DFT results

## lanthanum thorium beryllium silicide La2ThBe3Si3 (space group P63/mmc)
r²SCAN+rVV10 results
maximum local magnetic moment: 0.05 Bohr magnetons
saturation magnetic polarisation J_s: 0.02 T
abs(P(E_F)): 5 %

## Ti-Mo-Fe compound Ti2MoFe (space group Fm-3m)
r²SCAN results
maximum local magnetic moment: 2.11 Bohr magnetons
saturation magnetic polarisation J_s: 0.25 T
abs(P(E_F)): 48 %

## molybdenum chromium phosphide MoCrP2 (space group P-6m2)
r²SCAN results
maximum local magnetic moment: 2.27 Bohr magnetons
saturation magnetic polarisation J_s: 0.00 T
abs(P(E_F)): 0.0 %
energy change from FM to the most stable non-FM ordering: -25 meV per magnetic atom

## La-Sc-Ir compound LaScIr2 (space group Fm-3m)
r²SCAN results
remark: the magnetic order is undecided
maximum local magnetic moment: 0.18 Bohr magnetons
saturation magnetic polarisation J_s: 0.04 T
abs(P(E_F)): 14 %
energy change from FM to the most stable non-FM ordering: 2.7 meV per magnetic atom

## Mo-Mn-Ru-Rh compound MoMnRuRh (space group P4mm)
r²SCAN results
maximum local magnetic moment: 3.71 Bohr magnetons
saturation magnetic polarisation J_s: 0.00 T
abs(P(E_F)): 0.0 %
energy change from FM to the most stable non-FM ordering: -126 meV per magnetic atom

## monoclinic Li2MnO3
r²SCAN results
maximum local magnetic moment: 2.48 Bohr magnetons
saturation magnetic polarisation J_s: 0.00 T
energy change from FM to the most stable non-FM ordering: -1 meV per magnetic atom
experimental value: ordered moment 2.29 μB (monoclinic layered honeycomb, single crystal, for Mn, 10 K, single-crystal neutron diffraction)

## thorium ruthenium carbide Th2RuC2 (space group I4/mmm)
r²SCAN results
maximum local magnetic moment: 0.83 Bohr magnetons
saturation magnetic polarisation J_s: 0.00 T
abs(P(E_F)): 0.0 %
energy change from FM to the most stable non-FM ordering: -16 meV per magnetic atom

## VNi3 (space group P63/mmc)
r²SCAN results
maximum local magnetic moment: 0.51 Bohr magnetons
saturation magnetic polarisation J_s: 0.00 T
abs(P(E_F)): 0.0 %
energy change from FM to the most stable non-FM ordering: -6.8 meV per magnetic atom

## silver chromium telluride AgCrTe2 (space group R3m)
r²SCAN+rVV10 results
maximum local magnetic moment: 3.18 Bohr magnetons
saturation magnetic polarisation J_s: 0.00 T
energy change from FM to the most stable non-FM ordering: -5 meV per magnetic atom

## ScSe (space group P63/mmc)
r²SCAN+rVV10 results
maximum local magnetic moment: 0.32 Bohr magnetons
saturation magnetic polarisation J_s: 0.00 T
abs(P(E_F)): 0.0 %
energy change from FM to the most stable non-FM ordering: -15.2 meV per magnetic atom

## vanadium rhodium hydride V3RhH (space group Amm2)
r²SCAN+rVV10 results
maximum local magnetic moment: 0.64 Bohr magnetons
saturation magnetic polarisation J_s: 0.22 T
abs(P(E_F)): 66 %

## vanadium osmium antimonide V14OsSb (space group R-3m)
r²SCAN results
maximum local magnetic moment: 0.79 Bohr magnetons
saturation magnetic polarisation J_s: 0.00 T
abs(P(E_F)): 0.0 %

## MnAgAs (space group P4/nmm)
r²SCAN results
maximum local magnetic moment: 4.00 Bohr magnetons
saturation magnetic polarisation J_s: 0.00 T
energy change from FM to the most stable non-FM ordering: -374.3 meV per magnetic atom

## thorium iridium rhenium iodide Th2IrReI2 (space group R3m)
r²SCAN results
remark: the magnetic order is undecided
maximum local magnetic moment: 0.22 Bohr magnetons
saturation magnetic polarisation J_s: 0.02 T
abs(P(E_F)): 50 %
energy change from FM to the most stable non-FM ordering: 0.0 meV per magnetic atom

## FeSbF6 (space group R-3)
r²SCAN+U results
maximum local magnetic moment: 4.08 Bohr magnetons
saturation magnetic polarisation J_s: 0.00 T
energy change from FM to the most stable non-FM ordering: -15 meV per magnetic atom

## calcium manganese gold phosphide Ca2Mn2AuP3 (space group P3m1)
r²SCAN+rVV10 results
maximum local magnetic moment: 3.84 Bohr magnetons
saturation magnetic polarisation J_s: 0.01 T
abs(P(E_F)): 42 %
energy change from FM to the most stable non-FM ordering: -369.9 meV per magnetic atom